First-principles data

formula	space group	functional	remark	result	measured
TiTaFeRu	P4mm	r2SCAN	-	density of electronic states at εF 0.55 per eV per atom	-
rubidium potassium thallium chloride Rb₂KTlCl₄	P2/m, monoclinic	r2SCAN with spin–orbit coupling	-	valence-band spin splitting Δv 0.00 meV; valence-band spin-splitting strength αv 0.00 eV Å; conduction band spin-splitting energy 0.00 meV; spin-splitting strength α in the conduction band 0.00 eV Å	-
CaY2Te3	P-3m1	r2SCAN+rVV10	-	ε1 at 633 nm -0.64; absorptive part ε2 of the complex permittivity for 633 nm light 2.5	-
intermetallic Fe₂Ni	Cmcm, orthorhombic	r2SCAN	-	incompressibility 185 GPa	Fe2Ni (alloy, Fm-3m): bulk modulus 101.6 GPa (298 K, adiabatic)
palladium neptunium bromide PdNpBr₆	C2/m, monoclinic	r2SCAN+rVV10	-	me* (DOS) 6.1 m_0; effective conduction band density of states (300 K) 3.7e+20 per cm³; gap to the next-higher conduction band in the same spin channel 0.12 eV; hole effective mass 3.2 m_0; mdh* 7.2 m_0; effective DOS Nv (T = 300 K) 4.8e+20 per cm³	-
potassium promethium samarium oxide K₃PmSm₂O₆	C2/m, monoclinic	HSE06	4f levels left out	calculated smallest direct band-gap energy Eg,dir 5.36 eV	-
La2RhPt3Ga4	P-4m2	r2SCAN	-	reflectance at 450 nm 49 %; reflectance at 550 nm 51 %; reflectance at 633 nm 54 %; reflectance at 650 nm 55 %	-
intermetallic YSc₃Ni₄	R3̄m, rhombohedral	r2SCAN	-	incompressibility 95 GPa	-
NiPdRhS4	Imma	r2SCAN	-	average Ni Bader charge 0.72 e; average Pd Bader charge 0.33 e; average Rh Bader charge 0.59 e; average S Bader charge -0.41 e	-
cadmium aluminum chloride CdAl₂Cl₈	Pc, monoclinic	r2SCAN+rVV10	-	∂Eg/∂p 77.2 meV/GPa; calculated band gap volume deformation potential -1.03 eV; calculated dE_g^dir/d ln V -1.03 eV; bulk modulus of elasticity 13.3 GPa	-
intermetallic VMoCr₂	Fm3̄m, cubic	r2SCAN	-	ε1 at 633 nm 20; absorptive part ε2 of the complex permittivity for 633 nm light 33	-
intermetallic HfZn₁₂	I4/mmm, tetragonal	r2SCAN	metallic, and in good metals electrons carry most of the heat	bulk modulus divided by modulus of rigidity 1.75; vl 4.73 km/s; transverse wave speed cT 2.69 km/s; Debye sound velocity vD 2.99 km/s; Debye temperature 365 K; amorphous limit of the lattice thermal conductivity 0.95 W/(m·K)	-